According to PET-OMat-S+D3(BJ) (machine-learned potential), TiMnRhGe (space group F-43m) has a bulk modulus B of 217 GPa. According to r2SCAN+rVV10, carbon monoxide (CO) (space group Fm-3m) has a VRH shear modulus G of 130.3 GPa, a modulus of elasticity (Hill average) of 318.4 GPa, an E − E(P213) of 2698 meV/atom, a VRH Poisson's ratio of 0.222, an isotropic aggregate VP of 10.98 km/s and a transverse sound velocity vt of the polycrystalline aggregate of 6.564 km/s. According to optPBE-vdW, MnFeZn4 (space group Immm) (+3.38% shear strain between [100] and [001]) has a density of states N(E) averaged over approximately EF ± 0.2 eV of 0.562 states/eV per atom, a spin polarization near the Fermi level of -42.47 % and a largest local magnetic moment (spin contribution) of 3.093 μ_B. According to PBEsol+DMFT, Pd2Fe3Mn2 (space group I4mm) (at the lattice parameters of Mn2Fe3Ni2) has a largest paramagnetic-state d-shell local moment at long times of 1.333 μ_B, a largest instantaneous d-electron local moment of 2.219 μ_B and a quasiparticle mass enhancement 1/Z of 2.057. At the HSE03 level, W2Al2O7 (space group C2/m) shows a theoretical band gap of 0.00 eV. At the DSH level, spinel magnesium chromite (remark: not the ground state) shows a theoretical band gap of 6.59 eV. Experiment gives MgCr2O4 (Fd-3m) a band gap of 3.47 eV (nanostructure, UV-vis absorbance). According to PBEsol, IrRbSbO6 (space group P312) has a net magnetization of 0.17 Bohr magnetons per atom. At the r2SCAN level, Al6Si5 (space group R-3c) (at the lattice parameters of Al6Ge5) shows a c13 of 30.66 GPa, a c33 of 158.4 GPa, a c44 of 44.68 GPa, a VRH Poisson's ratio of 0.207, an isotropic aggregate VP of 7.682 km/s and a transverse sound velocity vt of the polycrystalline aggregate of 4.668 km/s. At the PBEsol level, ReNiSn (space group F-43m) (on the lattice of MnNiSn) shows a ΘD (elastic) of 281.8 K. At the rSCAN level, ScTaO4 (space group Cmmm) (-2% uniaxial strain along [010]) shows a strain energy Es of 5.186 meV/atom and a uniaxial stress (tension positive) of -6.689 GPa. According to PBEsol, GaAgPdBa (space group R3m) has a softest optical mode frequency at q = 0 (negative if unstable) of 56.34 cm⁻¹. At the r2SCAN level, NiPt2Ti3Si3 (space group P3m1) (-2% uniaxial deformation along [11-20]) shows a lattice constant a of 4.082 angstrom, a length of lattice vector c of 10.05 angstrom, a ρ_calc of 7.861 g cm⁻³, an average nearest-neighbor distance of 2.448 angstrom, a shortest Ni nearest-neighbour distance of 2.382 angstrom and a largest Ni–ligand distance in the first coordination shell of 2.493 angstrom.